DFT results

WC-type MoP / PBE / bulk modulus K: 215 GPa [experimental value: bulk modulus = 213 GPa (WC-type hexagonal, powder, 300 K, high-pressure synchrotron XRD)]
titanium tin oxide (Ti₂SnO₆) (No. 21) / rigid-ion Morse (force field) / bulk modulus K: 83 GPa
Ga₂AlP₂As (No. 156) / PBE / bulk modulus K: 73 GPa
BiSbSe₂Te (No. 160) / PET-OMAD-S+D3(BJ) (machine-learned potential) / bulk modulus K: 54 GPa [experimental value: BiSbSe2Te (alloy, R-3m): bulk modulus = 46.5 GPa (high-pressure X-ray diffraction)]
body-centered cubic Nb, pressurized to 2 GPa / GFN1-xTB (tight binding) / bulk modulus K: 114 GPa [experimental value: Nb (bcc, Im-3m) at ambient pressure: bulk modulus = 170.3 GPa]
scandium aluminum nitride (ScAl₅N₆) (No. 155) / MACE-MPA-0+D3(BJ) (machine-learned potential) / bulk modulus K: 212 GPa
CuIn2Al3O8 (Cm) / SevenNet-l3i5 (machine-learned potential) / bulk modulus K: 147 GPa
In₂BAsSb₂ (No. 156) / PBE / bulk modulus K: 49 GPa
lead silicide (Pb₃Si₅) (No. 25) / PBEsol / bulk modulus K: 53 GPa
neodymium manganese oxide (Nd₂MnO₄) (No. 139) / SevenNet-0 (machine-learned potential) (remark: doubtful: it relaxed to a cell whose proportions differ from the given one's by over 8%) / bulk modulus K: 122 GPa
platinum cadmium cobalt oxide (Pt₂CdCoO₄) (No. 10) / MACE-MPA-0 (machine-learned potential) / bulk modulus K: 129 GPa
Rh-Al-Ni compound RhAl₂Ni (No. 156) / PET-OMat-S (machine-learned potential) / bulk modulus K: 141 GPa
VZr₂CN₂ (No. 156) / PET-OMat-S (machine-learned potential) / bulk modulus K: 241 GPa
PdAl2Sn2 (P-3m1) / PET-OMat-S (machine-learned potential) / bulk modulus K: 63 GPa
In₆AlSb₅As₂ (No. 160) / PET-OMat-S (machine-learned potential) / bulk modulus K: 41 GPa
Fe3Pb2 (R-3m) / PET-OMat-S (machine-learned potential) / bulk modulus K: 74 GPa
Ti₂W₃CN₄ (No. 156) / PET-MAD-S 1.6 (machine-learned potential) / bulk modulus K: 274 GPa
Li-Au compound LiAu₃ (No. 221), keeping the NiAu₃ lattice / PBEsol / bulk modulus K: 151 GPa
ScSbSe₂Te (No. 160) / PET-OMat-S+D3(BJ) (machine-learned potential) / bulk modulus K: 46 GPa
tantalum niobium phosphide (TaNbP₂) (No. 51) / PBEsol / bulk modulus K: 194 GPa
Ti-Ga-Al compound Ti₂GaAl (No. 65) / PET-OMat-S (machine-learned potential) / bulk modulus K: 109 GPa
cesium silver scandium chloride (Cs₂AgScCl₆) (No. 123) / PBEsol / bulk modulus K: 23 GPa
Cd₂Sn₂AsP₃ (No. 7) / PET-OMAD-S (machine-learned potential) / bulk modulus K: 59 GPa
scandium gallium nitride (Sc₃GaN₄) (No. 123) / PBEsol / bulk modulus K: 211 GPa